{"formula": "PtZnPb₂O₆", "sg": "R3", "xc": "r²SCAN", "atomic volume [Å3/atom]": 12.9}
{"formula": "Zr₂HgAl", "sg": "I4/mmm", "xc": "BEEF-vdW", "atomic volume [Å3/atom]": 20.6}
{"formula": "NbV₄Rh₅", "sg": "P4/mmm", "xc": "GGA-PBEsol", "atomic volume [Å3/atom]": 13.7}
{"formula": "MgCd₂Hg₂Te₅", "sg": "C2/m", "xc": "PET-OMAD-S (machine-learned potential)", "atomic volume [Å3/atom]": 26.9}
{"formula": "ordered Si₀.₅Ge₀.₅C", "sg": "P3m1", "case": "under 8 GPa", "xc": "HSE06", "atomic volume [Å3/atom]": 10.7}
{"formula": "Pd₂AuTe₆", "sg": "P3̄1m", "case": "(0001)-plane biaxial strain: +2.4%", "xc": "GGA-PBEsol", "atomic volume [Å3/atom]": 24.8}
{"formula": "Lu₂Cu₂SrPbS₆", "sg": "Amm2", "case": "uniaxial strain ∥ [100]: +0.75%", "xc": "r²SCAN", "atomic volume [Å3/atom]": 21.1}
{"formula": "γ-MoC", "sg": "P6̄m2", "xc": "BEEF-vdW", "atomic volume [Å3/atom]": 10.4}
{"formula": "Co₅Al₄", "sg": "I4/mmm", "xc": "GGA-PBEsol", "atomic volume [Å3/atom]": 11.8}
{"formula": "TiW₂CrN₂", "sg": "P4mm", "xc": "GGA-PBEsol", "atomic volume [Å3/atom]": 11.0}
{"formula": "Cu₉Zn₂", "sg": "C2/m", "xc": "MACE-MPA-0 (machine-learned potential)", "atomic volume [Å3/atom]": 12.3}
{"formula": "SnZn₅SeTe₅", "sg": "Cm", "xc": "r²SCAN", "atomic volume [Å3/atom]": 29.0}
{"formula": "Cd₃S₂Te", "sg": "Immm", "xc": "r2SCAN-L", "atomic volume [Å3/atom]": 23.1}
{"formula": "Zr₂TaCu₃", "sg": "P4/mmm", "xc": "r²SCAN", "atomic volume [Å3/atom]": 16.4}
{"formula": "ZrNi2Si2", "sg": "I4/mmm", "case": "-1% biaxial strain in the (100) plane", "xc": "GGA-PBEsol", "atomic volume [Å3/atom]": 13.3, "experiment": "unstrained ZrNi2Si2 (I4/mmm): volume 13.61 Å³/atom (diffraction)"}
{"formula": "stannite Cu₂CdSnTe₄", "case": "(110)-plane biaxial strain: +1.2%", "xc": "GGA-PBEsol", "atomic volume [Å3/atom]": 29.7}
{"formula": "InGa₇Se₇S", "sg": "P3m1", "xc": "r2SCAN+D3(BJ)", "atomic volume [Å3/atom]": 24.7}
{"formula": "La₃Cu", "sg": "Pnma", "case": "(001)-plane biaxial strain: +0.75%", "xc": "r²SCAN", "atomic volume [Å3/atom]": 31.7}
{"formula": "Cd3SnTe4", "sg": "Pm-3m", "xc": "r2SCAN-L", "atomic volume [Å3/atom]": 29.1}
{"formula": "ZrSnS₂Te₂", "sg": "P3̄m1", "xc": "LDA", "atomic volume [Å3/atom]": 24.3}
{"formula": "BaAl2Fe2O7", "sg": "P63/m", "case": "at 4.5 GPa", "xc": "MACE-MPA-0 (machine-learned potential)", "atomic volume [Å3/atom]": 12.7}
{"formula": "C₁₄H₁₂N₂O₄", "sg": "P1̄", "case": "under 3 GPa", "xc": "PET-OMAD-S+D3(BJ) (machine-learned potential)", "atomic volume [Å3/atom]": 7.6, "experiment": "C14H12N2O4 (P-1) at ambient pressure: volume 9.58 Å³/atom (150 K, diffraction)"}
{"formula": "Ca₂Cu₂Zn", "sg": "Immm", "xc": "r²SCAN", "atomic volume [Å3/atom]": 20.7}
{"formula": "AlCuF₆", "sg": "R3̄", "xc": "GGA-PBEsol", "atomic volume [Å3/atom]": 10.8}